ScFe2SiC (space group Cmcm) by r²SCAN → volume 12 Å³ per atom
(NH4)3CsSn4Cl12 (space group I23) by r²SCAN+rVV10 → volume 21 Å³ per atom
TaWSi (space group Fmmm) by r²SCAN → volume 15 Å³ per atom
Zn11Mn6Fe6O32 (space group R32) by r²SCAN+U → volume 11 Å³ per atom
HgAl2Te4 (space group Pmn21) by r²SCAN → volume 33 Å³ per atom
La2Te2S (space group Cmc21) by r²SCANh → volume 34 Å³ per atom
LaPt3Ga2 (space group P6/mmm) by r²SCAN → volume 18 Å³ per atom
PbMgTeO6 (space group P321) by r²SCAN → volume 12 Å³ per atom
Sr3CuSbTe2 (space group P63/mmc) by r²SCAN+rVV10 → volume 32 Å³ per atom
Ba16Sr16Mg15SiP32 (space group Cm) by LAK → volume 29 Å³ per atom
PbGd8O13 (space group P21/m) by r²SCAN → volume 15 Å³ per atom
Cu2Mn4Ta4O15 (space group R-3c) by r²SCAN+U → volume 12 Å³ per atom
TiNbMn2Si2 (space group Pmn21) by r²SCAN → volume 14 Å³ per atom
MgNb8C6As4 (space group P2/m) by r²SCAN → volume 15 Å³ per atom
LaSiCN (space group Cmce) by HSE06 → volume 14 Å³ per atom
Li2LaBC2 (space group I4/mmm) by r²SCAN → volume 13 Å³ per atom
Ba2Cu (space group P63/mmc) by r²SCAN+rVV10 → volume 45 Å³ per atom
K2BeSnSe4 (space group I-42m) by PBEsol → volume 25 Å³ per atom
LaNi4Sn2 (space group I4/mcm) by r²SCAN → volume 17 Å³ per atom
Al2OTe2 (space group P-3m1) by r²SCAN+rVV10 → volume 27 Å³ per atom
CsK7Si8 (space group Pa-3), no spin by r²SCAN+rVV10 → volume 33 Å³ per atom
Nb6ZnC3Sb2 (space group Cmcm) by r²SCAN → volume 15 Å³ per atom
Ta9W6TlIn2 (space group Cmcm) by r²SCAN → volume 19 Å³ per atom
chrysoberyl (beryllium aluminium oxide) by r²SCAN+U → volume 8 Å³ per atom [measured: volume = 8.14 Å³/atom (diffraction)]
ordered Sn0.2Ge0.6Si0.2 (space group Cm) by r²SCANh → volume 25 Å³ per atom
Hf8Cu5Pb2 (space group I4/mmm) by r²SCAN → volume 19 Å³ per atom
antimony sesquioxide (space group R-3c) by r²SCAN → volume 22 Å³ per atom [measured: Sb2O3 (Fd-3m): volume = 17.10 Å³/atom (diffraction)]
LiAgHgGeS4 (space group Pc) by r²SCAN → volume 22 Å³ per atom
lithium yttrium tetrafluoride (space group Ia-3d) by r²SCAN → volume 13 Å³ per atom [measured: LiYF4 (I41/a): volume = 11.93 Å³/atom (diffraction)]
ordered Sn0.75Ge0.25Te (space group R3m) by r²SCAN+rVV10 → volume 31 Å³ per atom
Bi3In2Ga3O12 (space group Ia-3d) by r²SCAN → volume 13 Å³ per atom
HfNb3O6 (space group R-3) by r²SCAN → volume 14 Å³ per atom